DFT results

| crystal | space group | system | method | remark | result | experiment |
|---|---|---|---|---|---|---|
| tetragonal ordered KI0.5Br0.5 | P4/mmm | - | PET-OMat-S (machine-learned potential) | - | bulk modulus 12 GPa | - |
| TiSeTe | - | nanosheet, at the lattice parameters of MoSeTe | PBEsol | - | density of states within about 0.2 eV of the Fermi level 0.783 states/eV per atom | - |
| Zr6TiN7 | R-3m | +1% biaxial strain in the (0001) plane | LDA | - | lattice constant a 3.205 Å; lattice constant c 53.81 Å; density 7.212 g/cm³; mean distance to the nearest neighbour 2.244 Å; shortest distance from N to its first shell of neighbours 2.176 Å; longest distance from N to its first shell of neighbours 2.271 Å | - |
| ScInN2 | P4/mmm | - | r²SCAN | - | mean electron mass 0.13 electron masses | - |
| orthorhombic ordered CdSe0.5Te0.5 | C222 | atomic ordering with C222 symmetry | HSE06@PBE | - | computed band gap 1.22 eV | - |
| orthorhombic WGeSi | Cmcm | biaxial ε∥ = -1%, (010) plane | PBE | - | energy relative to the unstrained cell 4.556 meV/atom; mean in-plane stress, positive in tension -4.611 GPa | - |
| BiIn3O6 | R3 | +2.4% biaxial strain in the (11-20) plane | PBE | - | energy relative to the unstrained cell 8.353 meV/atom; mean in-plane stress, positive in tension 4.038 GPa | - |
| B2 VRu | - | - | LDA | - | volume 12.8 Å³ per atom | volume 13.37 Å³/atom (diffraction) |
| orthorhombic NiBaRbO3 | Cmce | - | r²SCAN | - | computed gap between filled and empty bands at the mesh's k-points, which can be wider than the band gap (0 if under 0.1 eV) 1.46 eV | - |
| orthorhombic MoV3Ti4N4 | Pmm2 | - | PBEsol | - | volume 11.7 Å³ per atom | - |
| monoclinic ordered Mg0.5Zn0.5O | Cm | - | MACE-MPA-0 (machine-learned potential) | - | volume 12.3 Å³ per atom | - |
| trigonal lutetium fluoride (LuF3) | P-3m1 | - | PET-OMat-S+D3(BJ) (machine-learned potential) | - | volume 13.6 Å³ per atom | - |
| orthorhombic ordered Si0.5Ge0.5 | Pmma | biaxial ε∥ = +1.2%, (100) plane | PBE | - | energy relative to the unstrained cell 3.386 meV/atom; mean in-plane stress, positive in tension 2.023 GPa | - |
| hexagonal SnSbF | P-6m2 | - | PBE+D3(BJ) | - | density 7.083 g/cm³; mean distance to the nearest neighbour 2.817 Å; lattice constant a 4.607 Å; lattice constant c 3.310 Å; mean distance from the Sb site to its 3 nearest neighbours 3.133 Å | - |
| tetragonal HgMg2SeTe2 | I-4m2 | at the lattice parameters of Cd2HgSeTe2 | PBEsol | without LO-TO splitting | top optical phonon 268 cm⁻¹ | - |
| monoclinic Hf2N2O | C2/c | -3% biaxial strain parallel to (001), zero out-of-plane strain | r²SCAN | doubtful | hole mass (harmonic mean over directions) 0.711 m_e | - |